Task: estimate the hybrid DFT (HSE06) result for WZr3Se4Te4 in P3m1.
Answer: calculated band gap 0.00 eV

Q: What does MS2 give for RbGaPH in P3m1?
A: The calculated min. direct gap is 2.103 eV.

Task: estimate the DFT-PBEsol result for TiTa2Pt in Ama2.
Answer: cell volume per atom 16.4 Å³ per atom

Q: What does hybrid DFT (HSE06) give for Sr2ZnO3 in Pnma ((100) biaxial strain, ε∥ = +2%, ε⊥ = 0)?
A: The calculated band gap is 4.06 eV.

Q: What does DFT-PBEsol give for NaBaP in P-62m?
A: The cell volume per atom is 27.5 Å³ per atom.
Experimentally, it has a volume of 28.37 Å³/atom (diffraction).

Q: What does CAM-B3LYP give for stannite-type Cu2ZnGeSe4 (strained +3.6% in shear between [001] and [100])?
A: The calculated band gap is 3.36 eV.
When unstrained Cu2ZnGeSe4 (I-4) is measured, the band gap is 1.38 eV (powder, diffuse reflectance).

Task: estimate the PET-OMat-S (machine-learned potential) result for Y3Zn2Ga in P4/mmm.
Answer: incompressibility 58 GPa

Q: What does PET-OMAD-S (machine-learned potential) give for ZrSn2O6 in P-31m (remark: without LO-TO splitting)?
A: The highest-frequency Γ mode without LO–TO splitting is 690 cm-1.

Task: estimate the DFT (r2SCAN) result for Mo2Cr3Fe in R-3m.
Answer: lattice parameter along the a axis 4.693 angstrom, cell length c 11.88 angstrom, density 8.876 g/cm3, average nearest-neighbor distance 2.492 angstrom, minimum distance from Mo to its nearest neighbors 2.757 angstrom and distance from Mo to its farthest first-shell neighbor 2.942 angstrom

Q: What does DFT-PBEsol give for Hf3SnO8 in Immm?
A: The min. optical phonon freq. at Γ (imag. as negative) is 56.09 cm-1, the average ε∞ is 4.708 and the direction-averaged n(0) is 2.170.

Q: What does hybrid DFT (HSE06) give for fluorite-type AuAl2 (-0.5% (111) biaxial strain)?
A: The cell volume per atom is 18.1 Å³ per atom.
When unstrained AuAl2 (Fm-3m) is measured, the volume is 18.00 Å³/atom (diffraction).

Q: What does DFT (r2SCAN) give for HfSi5C6 in R3 (+3% (0001) biaxial strain)?
A: The cell volume per atom is 11.6 Å³ per atom.

Task: estimate the hybrid DFT (HSE06) result for Pd4Sn in Cmmm.
Answer: min. optical phonon freq. at Γ (imag. as negative) 106.4 cm-1

Q: What does hybrid DFT (HSE06) give for FrCsPb2F6 in Fm-3m?
A: The calculated min. direct gap is 3.946 eV.

Q: What does PET-OMat-S (machine-learned potential) give for Sc8Si5C in I-4?
A: The Debye characteristic temperature from elastic data is 422.4 K.

Task: estimate the DFT-PBEsol result for Hf2N2S in I4/mmm.
Answer: incompressibility 135 GPa

Task: estimate the rev-vdW-DF2 result for TiSnPtSe6 in P3m1.
Answer: cell volume per atom 23.7 Å³ per atom

Q: What does DFT-PBEsol give for AgGa5S4Se4 in P-42m?
A: The directionally averaged hole effective mass (harmonic mean) is 0.729 m_0, the shear modulus (VRH average) is 19.98 GPa, the polycrystalline Young's modulus (Hill) is 51.51 GPa, the elastic constant C11 is 65.96 GPa, the elastic constant C12 is 42.04 GPa and the elastic constant C13 is 27.54 GPa.

Q: What does EAM (force field) give for Ta2NiAl3 in P6_3/mmc (remark: doubtful: it relaxed to a cell whose proportions differ from the given one's by over 8%)?
A: The incompressibility is 124 GPa.

Task: estimate the DFT (LDA) result for ScSb3SeTe5 in Pm.
Answer: cell volume per atom 29.8 Å³ per atom

Q: What does r2SCANh give for Sc6InN7 in R-3?
A: The calculated min. direct gap is 2.521 eV.

Task: estimate the DFT (LDA) result for Ba2CuAuO4 in P4/mmm (-2% (100) biaxial strain).
Answer: DOS near EF (about ±0.2 eV) 0.725 states/eV per atom and max. atomic spin moment ms 0.001 μ_B

Q: What does DFT (r2SCAN) give for IrPS in P2_13?
A: The cell volume per atom is 15.2 Å³ per atom.

Q: What does PET-OMat-S (machine-learned potential) give for Ca2RuRhGe2 in P-4m2?
A: The incompressibility is 64 GPa.

Task: estimate the hybrid DFT (HSE06) result for Cd3ZnSe4 in P-4m2.
Answer: calculated band gap 1.64 eV

Q: What does r2SCAN0 give for Al6PAs5 in P-4m2?
A: The calculated min. direct gap is 2.973 eV.

Task: estimate the DFT-PBEsol result for ScInSe2 in P63/mmc.
Answer: min. optical phonon freq. at Γ (imag. as negative) 41.73 cm-1

Q: What does hybrid DFT (HSE06) give for Ni2As in Fm-3m?
A: The cell volume per atom is 13.1 Å³ per atom.

Q: What does r2SCAN+rVV10 give for RuGa2 in Fddd (remark: doubtful: it includes the strain energy of another functional's geometry)?
A: The formation energy per atom is -0.46 eV atom⁻¹.
When it is measured, the formation enthalpy is -123 kJ/mol (give or take 0.017, by direct synthesis calorimetry).

Task: estimate the r2SCAN-L result for Hg5S2SeTe2 in C2/m (remark: doubtful: it includes the strain energy of another functional's geometry).
Answer: formation energy per atom -0.03 eV atom⁻¹

Q: What does DFT (r2SCAN) give for AlB2-type ScB2 in P6/mmm (remark: without LO-TO splitting)?
A: The highest-frequency Γ mode without LO–TO splitting is 756 cm-1.

Task: estimate the WC result for YAgS2 in P2/m (remark: doubtful).
Answer: average electron effective mass 0.31 m_0